Simulation summary

LiRh (P-6m2) | DFT (r2SCAN) | magnetic moment 0.0 μB per atom
RbK2Pd2Au5 (Cmmm) | DFT (r2SCAN) | density 8.63 g/cm³ | cohesive energy 3.01 eV/atom | states at Fermi level 0.23 per eV per atom
Co2(CN2)3 (C2/m) | r2SCAN+rVV10 | magnetic moment 0.0 μB per atom
BaNi2Sb2 (C2/m) | DFT (r2SCAN) | volume 23 Å³ per atom
defect chalcopyrite CdAl2Te4 | DFT (PBE) | magnetic moment 0.0 μB per atom
Tl2HgF4 (P4/mmm) | DFT (r2SCAN) | volume 18 Å³ per atom
M-yttrium tantalate | DFT (r2SCAN) | electronic permittivity by r2SCAN 4.29
CsCoO2 (I-42d) | r2SCAN+U+rVV10 fit to orders, Monte Carlo | Néel temperature by the fit to orders 728 K; vs experimental value: CsCoO2 (Cmce): Néel temperature 423.7 K (by muon-spin relaxation)
Sc6Rh16Si7 (Fm-3m) | DFT (r2SCAN) | formation energy -1.0 eV per atom
CmBO3 (P21/m) | hybrid DFT (HSE06) | theoretical band gap 5.6 eV
Sr2BiRuO6 (P21/c) | DFT (r2SCAN) | theoretical least direct gap 0.77 eV
SrSiTeO6 (P-31c) | DFT (r2SCAN) | magnetic moment 0.0 μB per atom
EuZnF4 (I41/a) | DFT (r2SCAN) | formation energy -3.3 eV per atom
KNa(BH4)2 (R-3m) | derived from r2SCAN and from the RPA on formation and cohesion (on PBE's orbitals) | correction by the RPA to the formation energy 0.01 eV per atom
C3N2S6 (P1) | r2SCAN+D4 | formation energy 0.4 eV per atom
RbAs2F7 (C2/m) | DFT (r2SCAN) | volume 17 Å³ per atom
GdIrSn (P-62m) | DFT (r2SCAN) | volume 21 Å³ per atom
K2LiTi3As4 (C222) | DFT (r2SCAN) | density 3.48 g/cm³ | energy above competing phases 72 meV/atom | cohesive energy 3.71 eV/atom
CsCoFeO4 (R3) | hybrid DFT (HSE06) | volume 20 Å³ per atom
TlVCl3 (Pm-3m) | hybrid DFT (HSE06) | magnetic moment 0.0 μB per atom
SrMg2NiAs2 (P2/c), no spin | DFT (r2SCAN) | formation energy -0.7 eV per atom
α-bismuth triborate | DFT (r2SCAN) | volume 13 Å³ per atom; vs experimental value: volume 11.13 Å³/atom (diffraction)
K2FeBr4 (P-1) | r2SCAN+U+rVV10 | theoretical band gap 2.9 eV
NaLi2AsO4 (I-42m) | DD-r2SCANH with spin-orbit coupling | theoretical band gap 8.6 eV